DFT results

| formula | space group | case | lab value | method | result |
|---|---|---|---|---|---|
| MgMn2B2 | P4/mbm | - | - | r2SCAN | density 4.94 g/cm³; energy above competing phases 299 meV/atom; cohesive energy 4.19 eV/atom; states at Fermi level 0.26 per eV per atom |
| Sr6Mn3O10 | #71 | - | - | r²SCAN+U | net moment 0.00 μB per atom |
| I | I41/amd | - | I (Cmce): volume = 41.15 Å³/atom (100 K, diffraction) | PBE | volume 44.4 Å³ per atom |
| AlVO3 | #161 | - | - | r²SCAN+U | largest atomic moment 1.56 μB; magnetisation 0.50 T; lead of parallel spins over the best other order 8.4 meV per magnetic atom |
| CsTaSe3 | #62 | - | - | HSE06 | calculated least direct gap 1.35 eV |
| CdMnS2 | #160 | - | - | r²SCAN+rVV10 | largest atomic moment 4.17 μB; magnetisation 0.00 T; lead of parallel spins over the best other order -90 meV per magnetic atom |
| 1T-ferrous iodide | - | - | - | r²SCAN+U+rVV10 | calculated least direct gap 2.09 eV |
| CoOF (cobalt(III) oxyfluoride) | #156 | - | - | r²SCAN+rVV10 | calculated band gap 1.51 eV |
| Fe3O4 (ferrosoferric oxide) | #11 | - | Fe3O4 (inverse spinel, Fd-3m): density = 5.2 g/cm³ | r²SCAN+U | density 4.98 g/cm³ |
| Ba3Zn4Ge13 | Fd-3m | element: Ba | - | a learned potential, harmonic, on a structure that the potential relaxed and DFT didn't | lowest optical phonon at Γ (negative if imaginary) by a learned potential -55 cm⁻¹; highest phonon at Γ without the LO shift by a learned potential 271 cm⁻¹; lowest phonon among the waves that double the cell (negative if imaginary) by a learned potential -54 cm⁻¹; most imaginary phonon (negative, or 0 if there is none) by a learned potential -55 cm⁻¹; top of the phonon spectrum by a learned potential 271 cm⁻¹ |
| Li6PdI8 | #225 | - | - | r2SCAN | density 4.51 g/cm³; energy above competing phases 48 meV/atom; cohesive energy 2.70 eV/atom |
| C6Cl2F4 | #12 | - | - | r²SCAN+rVV10 | density 2.21 g/cm³; energy above competing phases 240 meV/atom; cohesive energy 5.04 eV/atom |